First-principles data

Formula & Space group & Case & Functional & Remark & Result & measured \\
\hline
α-LiMgP & - & uniaxially strained by +1% along [110] & DFT-LDA & - & average volume per atom 17.3 Å3/atom & - \\
GaB₅N₃P₃ & P6̄m2 & under 1.5 GPa & GFN1-xTB (tight binding) & doubtful: it relaxed to a cell whose proportions differ from the given one's by over 8% & average volume per atom 12.0 Å3/atom & - \\
MgAg₂SiS₄ & Aem2 & - & GGA-PBEsol & - & computed band gap 1.43 eV & - \\
h-MgO & P6₃/mmc & (112̄0) biaxial strain, ε = -1.6% & GGA-PBE & - & static ε_r 6.9 & unstrained MgO (phase not stated): static permittivity = 9.65 (298 K, at 100 Hz) \\
Sn₂SbS₂I₃ & Cmcm & (010) biaxial strain, ε = +3% & rev-vdW-DF2 & - & d_max from S to its first coordination shell 2.902 Å; strain component in the direction normal to (010) -2.320 % & - \\
Pt₂Ge & P6₃/mmc & under 20 GPa & GGA-PBEsol & - & DOS within ~0.2 eV of E_F 0.590 states/eV per atom & - \\
CsNaCrO₃ & Cmcm & - & r2SCAN meta-GGA & - & maximum spin magnetic moment on a single atom 2.040 Bohr magnetons & - \\
TiAg3 & Pm-3m & - & TPSS & - & average volume per atom 17.4 Å3/atom & - \\
InGa₂Al₂P₅ & R3m & (112̄0) biaxial strain, ε = -3% & GGA-PBEsol & - & direction-averaged hole mass m_h (harmonic mean) 0.307 mₑ; E_strain 20.69 meV atom⁻¹; average in-plane stress (tensile positive) -5.196 GPa & - \\
rhombohedral WS₂ & - & under 1.5 GPa & HSE06@PBE & - & computed minimum direct band gap 2.497 eV & WS2 (3R, R3m) at ambient pressure: smallest direct gap = 2.06 eV (77 K, A exciton transition energy, exciton binding not added) \\
CoCu & C2/m & - & EAM (force field) & - & lowest q = 0 optical phonon frequency ν_opt (minus sign if imaginary) 122.0 cm-1 & - \\
CuMn₃O₂F₆ & P2₁/c & - & r2SCAN meta-GGA & - & maximum spin magnetic moment on a single atom 4.300 Bohr magnetons & - \\
tausonite (SrTiO₃) & - & - & GW (G₀W₀@PBE) & - & computed band gap 3.38 eV & band gap = 3.2 eV (298 K) \\
AlIn3P4 & P-43m & - & GW (G₀W₀@PBEsol) & - & computed minimum direct band gap 1.807 eV & AlIn3P4 (alloy, P63mc): band gap = 2.05 eV (nanostructure, 300 K, cathodoluminescence) \\
hollandite-type KRu₄O₈ & - & - & GGA-PBE & - & DOS within ~0.4 eV of E_F 0.694 states/eV per atom & - \\
Cs₂PdF₆ & Fm3̄m & [111] axis strained by +2%, remaining dimensions unchanged & HSE06@PBE & - & computed band gap 4.51 eV & - \\